First-principles data

With HSE06, we obtain for monoclinic Al2TeSe2 in #9 a theoretical min. direct gap of 1.94 eV.

Calculations on tetragonal Li2ZnSnTe4 in #82 with HSE06 yield a theoretical min. direct gap of 2.01 eV.

With HSE06, we obtain for Li3OBr in P63/mmc a theoretical min. direct gap of 3.15 eV.

Calculations on tetragonal ZnGaAlS4 in #82 with HSE06 yield a theoretical min. direct gap of 4.08 eV.

Calculations on tetragonal ZnBe3Se4 in #121 with HSE06 yield a theoretical min. direct gap of 3.54 eV and a theoretical Eg^SOC of 3.39 eV.

Calculations on tetragonal Zn5In2Te8 in #119 with r2SCAN+rVV10 yield a theoretical min. direct gap of 1.09 eV.

Calculations on YMoN3 in Pna21 with r2SCAN yield a theoretical min. direct gap of 1.61 eV.

In experiments on La2Mo3O12 (C2/c), the band gap is 3.6 eV (crystalline La2Mo3O12 with isolated MoO4 tetrahedra, powder, diffuse reflectance). With r2SCAN+U, we obtain for monoclinic La2Mo3O12 in #15 a theoretical min. direct gap of 4.07 eV.

With HSE06, we obtain for orthorhombic perovskite CaHfO3 a theoretical min. direct gap of 6.15 eV and a theoretical Eg^SOC of 6.09 eV.

Calculations on tetragonal PdSe in #135 with HSE06 yield a theoretical min. direct gap of 0.99 eV.

Calculations on monoclinic NaSnF5 in #15 with HSE06 yield a theoretical min. direct gap of 6.96 eV.

Calculations on rhombohedral MnSn(BO3)2 in #148 with r2SCAN+U yield a theoretical min. direct gap of 3.13 eV.

With HSE06, we obtain for antiperovskite Ca3BiN in Pm-3m a theoretical min. direct gap of 1.05 eV.

Calculations on ScAsO3 in R3m with HSE06 yield a theoretical min. direct gap of 5.83 eV, a ρ_calc of 3.83 g cm⁻³ and an E_hull (compound itself excluded from the hull) of 28 meV atom⁻¹.

Calculations on Sr3AsN in Pm-3m with HSE06 yield a theoretical min. direct gap of 1.24 eV.

With HSE06, we obtain for BaZnO2 in P3121 a theoretical min. direct gap of 3.96 eV and a theoretical Eg^SOC of 3.94 eV.

With HSE06, we obtain for tetragonal Mg3MnTe4 in #121 a theoretical min. direct gap of 3.16 eV and a theoretical Eg^SOC of 3.00 eV.

With HSE06, we obtain for orthorhombic AgVI3 in #62 a theoretical min. direct gap of 3.17 eV.

Calculations on Cd2MnTe3 in P3m1 with HSE06 yield a theoretical min. direct gap of 2.01 eV and a theoretical Eg^SOC of 1.82 eV.

Calculations on rhombohedral ScIn3S6 in #146 with HSE06 yield a theoretical min. direct gap of 2.51 eV.

With HSE06, we obtain for orthorhombic Na5GaF8 in #65 a theoretical min. direct gap of 8.04 eV.

Calculations on rhombohedral Ag3BiTe3 in #148 with HSE06 yield a theoretical min. direct gap of 1.39 eV.

Calculations on Ca5Al2Si3O14 in P1 with HSE06 yield a theoretical min. direct gap of 5.83 eV.

Calculations on SrLu2Te4 in Pnma with HSE06 yield a theoretical min. direct gap of 1.48 eV.

Calculations on orthorhombic Ag3PSe4 in #31 with HSE06 yield a theoretical min. direct gap of 1.54 eV and a theoretical Eg^SOC of 1.40 eV.

Calculations on Ga2SiSe in I-42d with HSE06 yield a theoretical min. direct gap of 1.92 eV and a theoretical Eg^SOC of 1.69 eV.

Calculations on monoclinic P2Se3 in #12 with r2SCAN+rVV10 yield a theoretical min. direct gap of 0.43 eV.

In the lab, BP (F-43m) shows a smallest direct gap of 4.25 eV (film, photo- and electroreflectance). Calculations on wurtzite BP in P63mc with HSE06 yield a theoretical min. direct gap of 3.62 eV.

Calculations on monoclinic SiPN3 in #4 with HSE06 yield a theoretical min. direct gap of 5.93 eV.

Calculations on orthorhombic Nd2NiO4 in #64 with r2SCAN+U (remark: 4f levels left out) yield a theoretical min. direct gap of 3.36 eV.

With HSE06, we obtain for Li4MnFe3(BO3)4 in P1 a theoretical min. direct gap of 3.38 eV.

Calculations on Y2MoO6 in P42/mnm with HSE06 yield a theoretical min. direct gap of 3.27 eV.